Crystal & Space group & Case & Theory & Remark & Result & measured \\
\hline
NiBi2 & P31m & - & MACE-MPA-0 (machine-learned potential) & without LO-TO splitting & highest phonon wavenumber at q = 0 (without LO–TO splitting) 189 cm⁻¹ & - \\
Cu3Pd3Sb2 & I-4m2 & - & MACE-MPA-0 (machine-learned potential) & - & B0 114 GPa & - \\
MnAl2O4 spinel & Fd-3m & - & LDA+U & - & magnetic moment 0.00 μB/atom & - \\
CuCl2 (copper(II) chloride) & - & 2D slab, uniaxial strain of +1.5% in the sheet plane, transverse to the shortest primitive vector & DFT-PBE & - & work function Φ 6.46 eV & - \\
beta-InSe & P63/mmc & - & PBE+D3(BJ) & - & lowest zone-center optical phonon frequency (negative if imaginary) 17.96 cm⁻¹ & - \\
VReS4 & - & 2D slab, isotropic in-plane strain of -1% & GLLB-SC & - & electron effective mass m* 0.52 m_0 & - \\
delta-titanium nitride & - & -0.5% strain applied along the [001] axis & MEAM (force field) & - & lowest zone-center optical phonon frequency (negative if imaginary) 451.5 cm⁻¹ & - \\
K2Na2OI2 & I4/mmm & - & r²SCAN+rVV10 & doubtful & orientationally averaged effective hole mass (harmonic average) 1.594 m_0 & - \\
ordered W0.25Mo0.75N & P-3m1 & ε_biax = +2% in the (0001) plane & DFT-PBE & - & volume per atom 10.4 Å³ per atom & - \\
KAuSeO6 & P312 & at 12 GPa & mBJ & - & electron effective mass m* 2.36 m_0 & - \\
FePt2Ni & Pmmm & - & SevenNet-l3i5 (machine-learned potential) & - & B0 182 GPa & - \\
ordered AlAs0.5Sb0.5 & R3m & +1% strain applied along the [11-20] axis & DFT-PBE & - & lattice parameter along the a axis 4.231 Å; c 20.73 Å; calculated density 3.859 g/cm³; mean nearest-neighbour (NN) spacing 2.542 Å; shortest center-to-vertex distance in the Al coordination polyhedron 2.489 Å; longest center-to-vertex distance in the Al coordination polyhedron 2.690 Å & - \\
ordered Sn0.125Si0.875 & Amm2 & - & GFN1-xTB (tight binding) & - & volume per atom 23.0 Å³ per atom & - \\
NiFe & C2/m & - & DFT-PBE & - & magnetic moment 1.64 μB/atom & Fe0.5Ni0.5 (alloy, Fm-3m): saturation moment per atom = 1.56 μB (single crystal, 300 K, disordered, volume magnetization) \\
TiSnTaSe6 & - & sheet & DFT (LDA) & - & calculated energy gap 0.00 eV & - \\
Sr2HfPbO6 & P4/m & - & DFT-PBEsol & doubtful: it includes the strain energy of another functional's geometry & ΔEf -2.62 eV atom⁻¹ & - \\
Li3Ag & Fm-3m & - & DFT-PBE & without LO-TO splitting & highest phonon wavenumber at q = 0 (without LO–TO splitting) 351 cm⁻¹ & - \\
InAl2As2Bi & P3m1 & - & DFT-r2SCAN & - & ΔEf -0.28 eV atom⁻¹ & - \\
cubic aluminum arsenide & - & - & WC & - & calculated minimum direct band gap 1.997 eV & smallest direct gap = 3.02 eV (300 K) \\
Zn3SSeTe & P3m1 & ε_biax = -0.75% in the (0001) plane & DFT-PBE & - & (0001) out-of-plane strain 0.443 % & - \\
CdHg5Te6 & P31m & +1.5% shear, axes [1-100] and [0001] & DFT-PBEsol & - & strain energy Es 0.262 meV per atom; shear component of the stress tensor 0.164 GPa & - \\
MgZn2O3 & P-3m1 & ε_biax = +3% in the (0001) plane & DFT-PBEsol & - & static dielectric constant κ 23.8 & - \\
RbPt2S3 & R-3m & on the lattice of KPt2S3 & HSE06@PBE & - & calculated energy gap 2.07 eV & - \\
VSi2 (vanadium disilicide) & I4/mmm & - & DFT-r2SCAN & - & volume per atom 12.6 Å³ per atom & VSi2 (P6422): volume = 12.82 Å³/atom (diffraction) \\